Calculated properties

[r2SCAN+D4] Ga6N4PAs (P3m1, #156): atomic volume = 14.2 Å³/atom
[r²SCAN] zincblende beryllium selenide (F-43m, #216), +3% (001) biaxial strain: atomic volume = 17.8 Å³/atom
[PBEsol] ordered Mg0.25Zn0.75O (Pm, #6): atomic volume = 11.8 Å³/atom
[PET-MAD-S 1.6 (machine-learned potential)] yttrium oxytelluride (Y2O2Te) (I4/mmm, #139), pressure: 5 GPa: atomic volume = 18.0 Å³/atom
[LDA] HfMoS3Te (P3m1, #156), pressure: 0.5 GPa: atomic volume = 19.6 Å³/atom
[rVV10] CsScS2 (P6_3/mmc, #194): atomic volume = 26.0 Å³/atom
[PET-OMat-S (machine-learned potential)] GdZn2Al2 (I4/mmm, #139): atomic volume = 18.8 Å³/atom
[SevenNet-0 (machine-learned potential)] ordered In0.6Al0.4As0.2Sb0.8 (R3m, #160), -1% (10-10) biaxial strain: atomic volume = 32.2 Å³/atom
[PBEsol] Zn2HfO4 (Fd-3m): atomic volume = 11.6 Å³/atom
[MACE-MPA-0 (machine-learned potential)] LiFeF4 (Cmmm, #65), under uniaxial strain of -0.8% in the [100] direction (remark: doubtful: it relaxed to a cell whose proportions differ from the given one's by over 8%): atomic volume = 12.1 Å³/atom
[r2SCAN+D3(BJ)-ATM] Cs2KMoBrF5 (I4mm): atomic volume = 23.3 Å³/atom
[PET-MAD-S 1.6 (machine-learned potential)] dibarium silicate (Ba2SiO4) (I4/mmm, #139): atomic volume = 14.0 Å³/atom [experiment: Ba2SiO4 (Pnma): volume 15.84 Å³/atom (diffraction)]
[PBEsol] calcium dioxide (CaO2) (Cmcm, #63): atomic volume = 13.9 Å³/atom
[HSE06] LaAuZnGa2 (I-4m2, #119): atomic volume = 20.4 Å³/atom
[PBEsol] Pd5Sn (C2/m): atomic volume = 15.3 Å³/atom
[optB88-vdW] KIrTe2 (P-3m1, #164): atomic volume = 28.9 Å³/atom
[r²SCAN] Al2NP (P-4m2): atomic volume = 14.8 Å³/atom
[r²SCAN] ordered MgSe0.5Te0.5 (R3m, #160), -3.6% (0001) biaxial strain: atomic volume = 28.4 Å³/atom
[r²SCAN] ordered Sn0.25Ge1.75C (C2, #5): atomic volume = 15.8 Å³/atom
[MACE-MPA-0 (machine-learned potential)] Ti2ZnNi3Al2 (P-4m2, #115): atomic volume = 13.2 Å³/atom
[HSE06] CaAuLi (Imm2), at 4.5 GPa: atomic volume = 20.4 Å³/atom
[PBEsol] ordered Zn0.75Cd0.25S (Amm2, #38): atomic volume = 21.6 Å³/atom
[rVV10] barium tin oxide (BaSnO3) (C2/m, #12): atomic volume = 17.2 Å³/atom [experiment: BaSnO3 (Pm-3m): volume 13.87 Å³/atom (diffraction)]
[r²SCAN] Ca3GeO (Imma, #74): atomic volume = 20.9 Å³/atom [experiment: Ca3GeO (Pm-3m): volume 21.14 Å³/atom (diffraction)]